Computed values

PET-MAD-S 1.6 (machine-learned potential) run on 2H-copper gallium oxide (space group P63/mmc), biaxially strained by +3% in the (0001) plane finished: volume = 11.4 Å³ per atom [measured: unstrained CuGaO2 (R-3m): volume 11.32 Å³/atom (diffraction)]
rigid-ion Morse (force field) run on O4SiSn (space group P21/c) finished: volume = 9.5 Å³ per atom